The point defect Y_La in CaCuLaPd [Amm2, No. 38] (1 in 6) was studied in BEEF-vdW (remark: doubtful: it includes the strain energy of another functional's geometry), where its energy of substitution equals -0.01 eV.
The (110) surface of Ge3Si [P21/m] (10.1 Å film, hydrogen-capped) was studied in HLE17, where its CBM depth below vacuum equals 4.47 eV.
The point defect Co_Fe in FeNiZr₄ [I422, No. 97] (1 in 4) was studied in HSE06 hybrid DFT, where its energy of substitution equals -1.02 eV.
C₃Cr₂La₂ [C2/m, No. 12] was studied in HSE06 hybrid DFT, where its electronic density of states near the Fermi level (within about 0.4 eV) equals 0.453 states/eV per atom.
In the lab, CuS2Sc (P3m1) shows a volume of 18.40 Å³/atom (diffraction). Within HSE06 hybrid DFT, CuS₂Sc [P3m1, No. 156] is found to have an average volume per atom of 18.4 Å³/atom.
The point defect Ga_P⁰ in ordered GaP₀.₂₅As₀.₂₅Sb₀.₅ [Pmm2, No. 25] (32-atom cell) was studied in DFT (PBEsol) (remark: doubtful), where its cell spin magnetic moment equals 0.295 μ_B and its maximum spin magnetic moment on a single atom equals 0.035 μ_B.
a (110)-oriented Hf₄RuZn₃ surface [P4/mmm, No. 123] (4.6 Å film) was studied in r2SCAN meta-GGA, where its E_vac − EF equals 4.22 eV.
Within DFT (PBEsol), Co₄Pd [P3̄m1, No. 164] is found to have a lowest Γ-point phonon frequency excluding acoustic modes (imaginary reported as negative) of 46.90 cm-1.
Within HSE06 hybrid DFT, ScZr₇ [Immm, No. 71] is found to have a calculated bandgap of 0.00 eV.
NiPdSn₂ [P3̄m1, No. 164] was studied in BEEF-vdW (remark: doubtful: it includes the strain energy of another functional's geometry), where its formation energy per atom equals -0.31 eV/atom.
Within DFT-LDA, the point defect Cl_S (3-fold site) in MgS₈Ti₄ [R3̄m, No. 166] (1 in 32) (remark: doubtful: it includes the strain energy of another functional's geometry) is found to have an energy of substitution of -0.84 eV.
SrTe₃ [P4̄2₁m, No. 113] was studied in DFT (PBEsol), where its Debye temperature from elastic constants equals 194.3 K.